Calculations on rhombohedral NaLiTa2O6 [R3, no. 146] (-2% biaxial strain in the (10-10) plane) with HSE06@PBE yield a calculated band-gap energy of 5.2 eV.
Calculations on orthorhombic Na3FeO4 [Pmn21, no. 31] (-0.8% biaxial strain in the (001) plane) with LDA (remark: doubtful: the gap is so narrow that the bands may be crossed or inverted) yield a calculated band-gap energy of 0.1 eV.
With PBEsol, we obtain for orthorhombic Sr2BiNbO6 [Pmm2, no. 25] (on the lattice of Ba2BiNbO6) a ⟨dNN⟩ of 2.088 angstrom and a ⟨dNN⟩ (Sr site, 8-fold coordination) of 2.802 angstrom.
As measured, unstrained ZnS (8H, P63mc) has a = 3.82, c = 24.96 Å. As measured, unstrained ZnS (β, hexagonal 6mm, P63mc) has a density of 4.1 g/cm³ (single crystal). Calculations on 8H-ZnS [P63mc] (+4.5% uniaxial strain along [0001]) with PBE yield an a-axis length of 3.813 angstrom, a c lattice constant of 26.29 angstrom, a theoretical density of 3.911 g/cm³, a ⟨dNN⟩ of 2.367 angstrom, a minimum first-shell distance around S of 2.366 angstrom and a longest center-to-vertex distance in the S coordination polyhedron of 2.421 angstrom.
Calculations on trigonal ScNbTe2 [P-3m1, no. 164] with optB86b-vdW yield an average DOS within approximately ±0.2 eV of the Fermi level of 0.492 states/eV per atom and an average electron speed at the Fermi level of 2.632 10⁵ m/s.
When GaPO4 (P3121) is measured, the band gap is 7.1 eV. Calculations on alpha-GaPO4 [P3121, no. 152] with LDA yield a calculated band-gap energy of 4.7 eV.
Calculations on AlTaCo6 [P4/mmm] with SevenNet-l3i5 (machine-learned potential) (remark: without LO-TO splitting) yield a maximum zone-center phonon frequency (no LO-TO splitting) of 282 cm^-1.
Experiment gives unstrained VPt3 (Pm-3m) a saturation moment per atom of 0.025 μB (4.2 K, high-field magnetization to 150 kOe). With LDA, we obtain for L12 VPt3 (on the lattice of VZn3) a magnetic moment of 0.3 Bohr magnetons per atom.